DFT results

Compound; Space group; experimental value; Method; Remark; Formation enthalpy [eV per atom]
rhombohedral In2Ga2AsP3; R3m; -; r2SCAN; -; -0.26
cubic RbNbF3; Pm-3m; -; r2SCAN+D3(BJ); doubtful: the cells may be in different spin or electronic states, so their differences needn't come from the stated change; -2.31
monoclinic Cd2SeO; Cm; -; PBEsol; -; -0.71
rhombohedral strontium hafnium oxide; R-3c; SrHfO3 (Pnma): formation enthalpy = -1784 kJ/mol, or -3.697 eV/atom (298 K, Kubaschewski's thermochemical tables); MACE-MPA-0 (machine-learned potential); -; -3.55